Computed values

ZrMoNi2Si4 (P4mm) was studied in revTPSS (remark: doubtful: it includes the strain energy of another functional's geometry), where its heat of formation equals -0.64 eV/atom.
C4H12Cl2CoN20 (P4nc) (at 8 GPa) was studied in HSE06, where its electron effective mass m* equals 2.64 m_e.
Fe3IrN (Pm-3m) was studied in HSE12s, where its theoretical E_gap equals 0.00 eV.
NiCu2Al4 (Cmmm) was studied in HSE06, where its heat of formation equals -0.35 eV/atom.
Within HSE06, antiferroelectric lead zirconate (+1% biaxial strain in the (001) plane) is found to have a length of lattice vector a of 5.977 Å, a cell length b of 11.91 Å, a c of 8.158 Å, a ρ_calc of 7.924 g cm⁻³, a mean nearest-neighbour (NN) spacing of 2.137 Å and a shortest center-to-vertex distance in the Zr coordination polyhedron of 2.032 Å. In the lab, PbZrO3 (distorted perovskite, Pbam) shows a = 4.13 Å (pseudocubic subcell; superstructure cell is 3 times this, on the paper's own axes). In the lab, unstrained PbZrO3 (Pbam) shows a density of 8.3 g/cm³.
Hf3Zr2VN6 (P3m1) (+2% biaxial strain in the (0001) plane, other dimensions held) was studied in HSE06, where its electronic DOS in a window of about ±0.4 eV centered on the Fermi energy equals 0.295 states/eV per atom, its energy difference ΔE with respect to the unstrained lattice equals 18.10 meV atom⁻¹ and its average in-plane normal stress (+ tensile, − compressive) equals 12.37 GPa.
Ni2BC (Cc) was studied in r2SCAN, where its electronic DOS in a window of about ±0.4 eV centered on the Fermi energy equals 0.443 states/eV per atom and its ΔE relative to the Amm2 configuration equals 25.40 meV atom⁻¹.
Hf4AuGeC2 (P-6m2) (-1.5% biaxial strain in the (0001) plane) was studied in r²SCAN+SOC, where its cell volume per atom equals 15.7 Å3/atom.
MgAl2GeO6 (P-3m1) (-2.4% biaxial strain in the (0001) plane) was studied in rev-vdW-DF2, where its cell volume per atom equals 10.4 Å3/atom.
Within PBE0-1/3, ordered Mg0.125Zn0.875Se (I-42m) is found to have a theoretical lowest direct band-gap energy E_dir of 3.700 eV.
Within BEEF-vdW, OsIn3 (P42/mnm) is found to have a mh* (harmonic average over directions) of 0.353 m_e, a polycrystalline shear modulus in the Voigt-Reuss-Hill approximation of 51.02 GPa, an E_Hill of 127.9 GPa, a c11 of 152.1 GPa and a c12 of 58.38 GPa.
Within MACE-MPA-0 (machine-learned potential), AuAg4CuSn4 (Pm) (-1% biaxial strain in the (001) plane) is found to have a cell volume per atom of 21.8 Å3/atom.
greenockite (cadmium sulfide) was studied in PET-OMat-S (machine-learned potential), where its polycrystalline shear modulus in the Voigt-Reuss-Hill approximation equals 17.44 GPa, its E_Hill equals 47.16 GPa, its c11 equals 77.25 GPa, its c12 equals 44.06 GPa, its c13 equals 37.21 GPa and its c33 equals 85.88 GPa. In experiments on CdS (P63mc), the shear modulus is 15 GPa (hexagonal, polycrystal, 293 K), the Young's modulus is 45 GPa, the C11 is 90.7 GPa, the C12 is 58.1 GPa (wurtzite, 300 K), the C13 is 46.3 GPa (wurtzite) and the C33 is 91.83 GPa (hexagonal, single crystal, 298 K).
Ta2GaSi (P63/mmc) was studied in PET-OMat-S (machine-learned potential), where its polycrystalline shear modulus in the Voigt-Reuss-Hill approximation equals 89.80 GPa, its E_Hill equals 224.7 GPa, its c11 equals 223.8 GPa, its c12 equals 87.07 GPa, its c13 equals 117.3 GPa and its c33 equals 279.9 GPa.
Within MACE-MPA-0 (machine-learned potential), trirutile-type MgBi2O6 (+2% biaxial strain in the (001) plane) is found to have an energy difference ΔE with respect to the unstrained lattice of 5.744 meV atom⁻¹ and an average in-plane normal stress (+ tensile, − compressive) of 3.335 GPa.
LaYNi4Si4 (Cmmm) was studied in r2SCAN, where its heat of formation equals -0.82 eV/atom.